DFT results

Task: estimate the PET-OMAD-S (machine-learned potential) result for Ga2PAs in P3m1 (on the lattice of In2PAs) (remark: without LO-TO splitting).
Answer: top optical phonon 253 cm⁻¹

Task: estimate the PET-OMat-S (machine-learned potential) result for LaFe2BiO6 (lanthanum iron bismuth oxide) in R32, no. 155 (remark: without LO-TO splitting).
Answer: top optical phonon 657 cm⁻¹

Q: What does PET-OMat-S (machine-learned potential) give for the Ga-Al compound GaAl2 in P-3m1, no. 164 (under biaxial strain of -1.2% in the (0001) plane) (remark: without LO-TO splitting)?
A: The top optical phonon is 263 cm⁻¹.

Q: What does PET-OMat-S (machine-learned potential) give for Mg2BiNbN4 (magnesium bismuth niobium nitride) in I-4m2, no. 119 (remark: without LO-TO splitting)?
A: The top optical phonon is 460 cm⁻¹.

Task: estimate the MACE-MPA-0+D3(BJ) (machine-learned potential) result for scandium aluminate in R32, no. 155 (remark: without LO-TO splitting).
Answer: top optical phonon 673 cm⁻¹

Q: What does GFN1-xTB (tight binding) give for BAl5As6 in Pmm2, no. 25 (remark: without LO-TO splitting)?
A: The top optical phonon is 556 cm⁻¹.

Task: estimate the PET-MAD-S 1.6+D3(BJ) (machine-learned potential) result for mercury(II) bromide in P4_2/nmc, no. 137 (under biaxial strain of -2% in the (001) plane) (remark: without LO-TO splitting).
Answer: top optical phonon 168 cm⁻¹

Task: estimate the GGA-PBE result for a free-standing 2D crystal of ordered Hf0.5Zr0.5Se2 (+3% in-plane biaxial strain) (remark: without LO-TO splitting).
Answer: top optical phonon 223 cm⁻¹

Q: What does PBE+D3(BJ) give for Cd2ZnBr6 in P-3m1 (remark: without LO-TO splitting)?
A: The top optical phonon is 195 cm⁻¹.

Q: What does LDA give for 1T-platinum diselenide in P-3m1, no. 164 (remark: without LO-TO splitting)?
A: The top optical phonon is 220 cm⁻¹.

Task: estimate the LDA result for InB3As4 in P-43m, no. 215 (remark: without LO-TO splitting).
Answer: top optical phonon 609 cm⁻¹

Task: estimate the MS2 result for rock salt hafnium mononitride in Fm-3m, no. 225 (remark: without LO-TO splitting).
Answer: top optical phonon 510 cm⁻¹

Q: What does GGA-PBE give for ordered Sc0.6In0.4N in R-3m, no. 166 (under biaxial strain of -1.5% in the (0001) plane) (remark: without LO-TO splitting)?
A: The top optical phonon is 624 cm⁻¹.

Q: What does PET-OMAD-S (machine-learned potential) give for Sn4C3Ge in Amm2, no. 38 (remark: without LO-TO splitting)?
A: The top optical phonon is 554 cm⁻¹.

Q: What does optB88-vdW give for ordered In0.5Ga0.5S in P-6m2, no. 187 (remark: without LO-TO splitting)?
A: The top optical phonon is 313 cm⁻¹.

Task: estimate the GGA-PBEsol result for hexagonal Laves phase Cr2Ta (at p = 5 GPa) (remark: without LO-TO splitting).
Answer: top optical phonon 410 cm⁻¹

Task: estimate the GGA-PBEsol result for ordered Ge0.125Si0.875 in Pmm2, no. 25 (shear strain of +3% between the [100] and [010] directions) (remark: without LO-TO splitting).
Answer: top optical phonon 502 cm⁻¹

Task: estimate the Stillinger-Weber (force field) result for ordered CdS0.5Te0.5 in P3m1, no. 156 (+1.5% (0001) biaxial strain, out-of-plane dimension fixed) (remark: without LO-TO splitting).
Answer: top optical phonon 338 cm⁻¹

Task: estimate the GGA-PBE result for Cu2O in Pn-3m (-1.5% uniaxial strain along [111]) (remark: without LO-TO splitting).
Answer: top optical phonon 613 cm⁻¹
Experiment gives unstrained Cu2O (Pn-3m) a highest zone-centre phonon of 79 meV (Γ4- (Γ15-) mode).

Q: What does Stillinger-Weber (force field) give for ordered HgSe0.5Te0.5 in R3m, no. 160 (remark: without LO-TO splitting)?
A: The top optical phonon is 206 cm⁻¹.

Q: What does GGA-PBEsol give for rock salt zirconium mononitride in Fm-3m, no. 225 (remark: without LO-TO splitting)?
A: The top optical phonon is 501 cm⁻¹.

Task: estimate the PET-OMAD-S (machine-learned potential) result for ordered Si0.5Ge0.5 in I-4m2, no. 119 (under biaxial strain of -2.4% in the (001) plane) (remark: without LO-TO splitting).
Answer: top optical phonon 481 cm⁻¹
Experimentally, Si0.5Ge0.5 (diamond-type random alloy, Fd-3m) has a highest zone-centre phonon of 490 cm⁻¹ (film, 300 K, Raman scattering).

Task: estimate the MACE-MPA-0 (machine-learned potential) result for Nb2Hg2O7 pyrochlore (under biaxial strain of +0.5% in the (001) plane) (remark: without LO-TO splitting).
Answer: top optical phonon 811 cm⁻¹

Task: estimate the GGA-PBE result for antifluorite magnesium plumbide (remark: without LO-TO splitting).
Answer: top optical phonon 194 cm⁻¹